First-principles data

| crystal | symmetry | case | experiment | method | remark | result |
|---|---|---|---|---|---|---|
| monoclinic Ba2VO4 | P21/c, #14 | - | - | DFT-HSE06 | - | theoretical widest DOS gap near the Fermi level EF 2.526 eV; theoretical E_LUMO − E_HOMO 2.526 eV; maximum local spin moment 0.752 μB |
| rhombohedral TiRuO3 | R-3, #148 | - | - | DD-r²SCANH | - | theoretical widest DOS gap near the Fermi level EF 1.113 eV; theoretical E_LUMO − E_HOMO 1.113 eV |
| tetragonal RbMg4P2As | P4/mmm, #123 | neutral missing Rb atom, cell size N_atoms = 32 | - | DFT-HSE06 | - | theoretical widest DOS gap near the Fermi level EF 1.848 eV; theoretical E_LUMO − E_HOMO 0.000 eV |
| chalcopyrite silver aluminium diselenide | I-42d, #122 | C-on-Se substitution, 1/16 substitution | undoped AgAlSe2 (I-42d): band gap = 2.55 eV | DFT-r2SCAN | - | theoretical widest DOS gap near the Fermi level EF 1.467 eV; theoretical E_LUMO − E_HOMO 0.226 eV |
| scandium oxyiodide (ScOI) | - | Br-on-I substitution (2-fold site) in a sheet, with 25% bromine | - | HSE12 | - | theoretical widest DOS gap near the Fermi level EF 3.459 eV; theoretical E_LUMO − E_HOMO 3.459 eV |
| GeBiTe3 | P-31m | Se substituting for Te, 1 in 18 | - | r²SCAN+D3(BJ)-ATM | - | theoretical widest DOS gap near the Fermi level EF 0.724 eV; theoretical E_LUMO − E_HOMO 0.724 eV |
| In6P2As3Sb | P-4m2 | - | - | HISS | - | theoretical widest DOS gap near the Fermi level EF 0.839 eV; theoretical E_LUMO − E_HOMO 0.839 eV |
| triclinic In7GaSe4S4 | P1, #1 | Te-on-Se substitution (site 1 of 4), 1/8 substitution | - | HSE06+D3(BJ) | - | theoretical widest DOS gap near the Fermi level EF 1.434 eV; theoretical E_LUMO − E_HOMO 1.434 eV |
| rhombohedral Cs2K2HgAs2 | R-3m, #166 | neutral missing Hg atom, cell size N_atoms = 28 | - | DD-r²SCANH | doubtful | theoretical widest DOS gap near the Fermi level EF 1.141 eV |
| tetragonal trilead tetraoxide (Pb3O4) | P42/mbc, #135 | Rh-on-Pb substitution (6-fold site), 1/12 substitution | undoped Pb3O4 (red lead, P42/mbc): band gap = 2.14 eV | HSE06+SOC | doubtful | theoretical widest DOS gap near the Fermi level EF 1.456 eV; theoretical E_LUMO − E_HOMO 1.456 eV; total magnetic moment per cell 0.249 μB; maximum local spin moment 0.144 μB; maximum absolute site-resolved orbital moment m_orb 0.133 μB |
| HgAlSCl | P3m1 | Tl substituting for Hg, 1 in 9 | - | DFT (LDA) | - | theoretical widest DOS gap near the Fermi level EF 1.244 eV; theoretical E_LUMO − E_HOMO 0.000 eV |
| La2PbTiO6 | R3 | P substituting for O (site 1 of 2), 1 in 24 | - | DFT-HSE06 | doubtful | theoretical widest DOS gap near the Fermi level EF 1.509 eV |